Simulation summary

Task: estimate the LDA result for TeSe5 in C2.
Answer: cell volume per atom 24.3 Å³/atom

Q: What does r²SCAN give for body-centered tetragonal ZnO?
A: The cell volume per atom is 12.3 Å³/atom.
Measurements on ZnO (P63mc) find a volume of 11.90 Å³/atom (298 K, diffraction).

Task: estimate the PBEsol result for Mg4Zn3Ga in P4/mmm.
Answer: cell volume per atom 17.6 Å³/atom

Q: What does r²SCAN give for Sr2YScPt4Zn2 in C222?
A: The cell volume per atom is 22.0 Å³/atom.

Q: What does r²SCAN+rVV10 give for AuCrSe$_{2}$ in #160?
A: The cell volume per atom is 20.6 Å³/atom.

Task: estimate the optB88-vdW result for Ag$_{2}$HgSnS$_{2}$TeSe in #8.
Answer: cell volume per atom 28.8 Å³/atom

Q: What does r²SCAN give for SrIn$_{2}$ in #141?
A: The cell volume per atom is 32.4 Å³/atom.

Q: What does PET-OMat-S (machine-learned potential) give for Cu2S in P43212?
A: The cell volume per atom is 14.8 Å³/atom.
In experiments on Cu2S (P43212), the volume is 15.02 Å³/atom (diffraction).

Task: estimate the PET-MAD-S 1.6+D3(BJ) (machine-learned potential) result for BaCaBeSb$_{2}$ in #36.
Answer: cell volume per atom 29.4 Å³/atom

Task: estimate the PBEsol result for Pb$_{3}$HgTe$_{4}$ in #123.
Answer: cell volume per atom 31.9 Å³/atom

Q: What does PET-MAD-S 1.6 (machine-learned potential) give for RaTiO$_{3}$ in #221?
A: The cell volume per atom is 13.3 Å³/atom.

Task: estimate the r²SCAN result for Nb3W2 in Fmmm.
Answer: cell volume per atom 17.0 Å³/atom

Q: What does HSE06 give for SrY$_{2}$Te$_{4}$ in #10?
A: The cell volume per atom is 37.0 Å³/atom.

Task: estimate the PET-MAD-S 1.6 (machine-learned potential) result for In$_{2}$S$_{3}$ in #12.
Answer: cell volume per atom 23.2 Å³/atom
When In2S3 (R-3c) is measured, the volume is 21.83 Å³/atom (diffraction).

Task: estimate the PBEsol result for Sc4AsS3 in I4/mmm.
Answer: cell volume per atom 17.8 Å³/atom

Q: What does r²SCAN give for Ag$_{2}$ZnPbS$_{2}$Te$_{2}$ in #42?
A: The cell volume per atom is 27.7 Å³/atom.